compound; symmetry; system; functional; remark; intrinsic resistivity at 300 K [uOhm cm]; lab value
L12 ZrIr3; -; +3% biaxial strain in the (001) plane; DFT (PBEsol); -; 11.1; -
rhombohedral AgAl6; #148; -; DFT (PBEsol); -; 6.6; -
epsilon-TiH2; #139; at 5 GPa; r2SCAN meta-GGA; -; 19.3; TiH2 (Fm-3m) at ambient pressure: resistivity 71 μΩ cm (polycrystal, 298 K, AC impedance at 10 Hz)
γ-TiAl; #123; -; DFT (PBEsol); -; 19.7; TiAl (phase not stated): resistivity 48.5 μΩ cm (fused sample)
Pd; Fm-3m; +1.5% biaxial strain in the (001) plane; r2SCAN meta-GGA; -; 9.9; unstrained Pd (Fm-3m): resistivity 10.8 μΩ cm (293 K)
α-Ga; -; +5.4% shear strain between [010] and [001]; DFT (PBEsol); -; 13.2; unstrained Ga (Cmce): resistivity 13.65 μΩ cm (293 K)
δ-AuSn; -; -1.6% biaxial strain in the (11-20) plane; DFT (PBEsol); -; 11.4; unstrained AuSn (P63/mmc): resistivity 11.1 μΩ cm (298 K)
trigonal Pt2Cu; #164; -; DFT (PBEsol); -; 6.3; -
hexagonal TaP; #187; -; r2SCAN meta-GGA; doubtful; 20.3; TaP (I41md): resistivity 77.98 μΩ cm (single crystal, in the basal plane, 300 K, dc transport in a PPMS)
rock-salt ZrC; #225; +2.25% shear strain between [110] and [001]; DFT (PBEsol); -; 16.2; unstrained ZrC (NaCl type (B1), Fm-3m): resistivity 61 μΩ cm (300 K, 98% dense)
ε-ZrH2; -; -; DFT (PBEsol); -; 12.8; -
tetragonal NbSiAs; #129; -1.2% biaxial strain in the (001) plane; DFT (PBEsol); doubtful: the k-mesh, or the interpolation on it, may be too coarse; 33.7; unstrained NbSiAs (P4/nmm): resistivity 410 μΩ cm (300 K)